Calculated properties

InGa2Al2P5 [Cm]; PET-MAD-S 1.6+D3(BJ) (machine-learned potential); E_f -0.56 eV/atom
cubic lead hafnium oxide, relaxed from Pm-3m; rSCAN; E_f -2.84 eV/atom
wurtzite InP [P63mc]; PBE; E_f -0.25 eV/atom; vs experiment: InP (F-43m): formation enthalpy -75 kJ/mol (298 K, thermochemical tables)
BaSnTi2O6 [P4/mmm]; PBEsol; E_f -2.76 eV/atom
RbRe2O6 [Fd-3m]; RPBE (remark: doubtful: it includes the strain energy of another functional's geometry); E_f -1.67 eV/atom
Al₂Zn₃S₆ [R3, rhombohedral]; r2SCAN; E_f -1.11 eV/atom
Al₂NP [R3m, rhombohedral]; TPSS; E_f -0.71 eV/atom
MoTiZrN₃ [P3m1, trigonal]; PBE; E_f -1.17 eV/atom